* LiBa3Ru2O9 (Cmcm): DFT-r2SCAN volume 13.7 Å³/atom; vs experiment: LiBa3Ru2O9 (P63/mmc): volume = 13.65 Å³/atom (293 K, diffraction)
* ordered InSb0.125As0.875 (F-43m): DFT-r2SCAN volume 29.3 Å³/atom